DFT (PBEsol) run on C15 Co2Nb finished: volume = 12 Å³/atom; vs observed: volume 12.95 Å³/atom (diffraction)
DFT-LDA run on Sb2SSe2, sheet finished: electron affinity = 4.9 eV
r2SCAN meta-GGA run on CuLiS3Si (P1), 2 + 2 superlattice (remark: doubtful: it includes the strain energy of another functional's geometry) finished: energy of formation = -0.9 eV/atom
r2SCAN meta-GGA run on CoCr2Fe4Ru (P-4m2), 1 + 1 superlattice (remark: doubtful: it includes the strain energy of another functional's geometry) finished: energy of formation = 0.3 eV/atom
DFT (PBEsol) run on ordered Zn0.5Cd0.5Se0.25Te0.75 (R3m), 2 + 2 superlattice finished: onset of strong absorption (10 per μm) = 2.188 eV, reflectance at 589 nm = 31.11 %, refractive index at 589 nm = 3.474, extinction coefficient at 589 nm = 0.395, refractive index at 193 nm = 1.436, extinction coefficient at 193 nm = 2.333
MACE-MPA-0 (machine-learned potential) run on zinc silicon phosphide (ZnSiP2) (R3m) finished: volume = 20 Å³/atom
MS1 run on C15 yttrium dialuminide finished: volume = 20 Å³/atom
rSCAN run on AgAl2HgO4 (P-6m2) finished: density of states within about 0.4 eV of the Fermi level = 0.301 states/eV per atom
BLYP+D3(BJ) run on CaPZn (C2/m) finished: energy of formation = -0.9 eV/atom
DFT (PBEsol) run on IrRhGe2 (Pmc21), 1 + 1 superlattice finished: calculated band gap = 0.0 eV
r2SCAN meta-GGA run on CoNbNi4 (F-43m) finished: volume = 12 Å³/atom
r2SCAN+D4 run on chalcopyrite MgSiAs2 (I-42d) finished: calculated band gap = 1.5 eV; vs observed: band gap 1.83 eV
PET-OMat-S (machine-learned potential) run on La2Au8InAg (P-4m2), 2 + 2 superlattice finished: energy of formation = -0.5 eV/atom
MS0 run on Fe2PdPtSi2 (P4mm) finished: energy of formation = -0.4 eV/atom
DFT-LDA run on FeO6RuSr2 (Fm-3m) (remark: doubtful: it includes the strain energy of another functional's geometry) finished: energy of formation = -2.4 eV/atom
OFR2 run on CoNbPtRu (Pmmm) finished: calculated band gap = 0.0 eV